SnKI$_{3}$ [Pnma] by DFT (r2SCAN) -> bulk elastic modulus 14 GPa
V$_{3}$HC$_{2}$O$_{2}$ [P-3m1] by DFT-PBE -> V/N 8.7 Å3/atom
CsFeF3 [P4/mmm] by DFT (r2SCAN) -> V/N 15.5 Å3/atom [experimental value: CsFeF3 (P63/mmc): volume 16.31 Å³/atom (diffraction)]
Ni$_{16}$Sc$_{6}$Si$_{7}$ [Fm-3m] by DFT (r2SCAN) -> mass density 6.38 g/cm³, formation energy ΔE$_{cp}$ relative to the most competing phases -68 meV atom⁻¹, cohesive energy per atom 5.29 eV per atom, total density of states (TDOS) at E$_{F}$ 0.66 per eV per atom
FePdF6 [P-1] by r2SCAN+U -> mass density 4.55 g/cm³
Ag2BaHg2O4 [P4/nbm] by DFT (r2SCAN) -> mass density 8.24 g/cm³, formation energy ΔE$_{cp}$ relative to the most competing phases -11 meV atom⁻¹, cohesive energy per atom 3.18 eV per atom
Au$_{12}$Na$_{5}$ [I-4m2] by DFT (r2SCAN) -> modulus of rigidity (G) 31 GPa, E-modulus 83 GPa
CoSn2 [I4/mcm] by DFT (r2SCAN) -> bulk elastic modulus 116 GPa
Fe$_{3}$MnSi$_{2}$ [P-3m1] by DFT (r2SCAN) -> formation energy -0.23 eV per atom
Zn$_{4}$SeS$_{3}$ [P-43m] by r2SCAN+rVV10 -> V/N 20.1 Å3/atom
LiTi2In [I4/mmm] by DFT (r2SCAN) -> maximum magnetic moment on an individual atom 0.99 μB, magnetization 0.00 T, Fermi-level spin polarization magnitude 0.0 %, E(lowest non-FM order) − E(FM) -0.6 meV per magnetic atom
MoF$_{3}$ [R32] by r2SCAN+U -> calculated minimum vertical gap between the valence and conduction bands 4.66 eV
VTi$_{2}$KO$_{6}$ [P-1] by r2SCAN+rVV10 -> maximum magnetic moment on an individual atom 1.42 μB, magnetization 0.00 T, E(lowest non-FM order) − E(FM) -6 meV per magnetic atom
Re4Ir5Zn [P-6m2] by DFT-PBE -> mass density 20.21 g/cm³, formation energy ΔE$_{cp}$ relative to the most competing phases -7 meV atom⁻¹, cohesive energy per atom 7.11 eV per atom, total density of states (TDOS) at E$_{F}$ 0.77 per eV per atom
V$_{2}$CuO$_{6}$ [P-1] by DFT-PBE -> V/N 13.6 Å3/atom
Cs$_{2}$Te [Pnma] by r2SCAN+rVV10 -> V/N 48.6 Å3/atom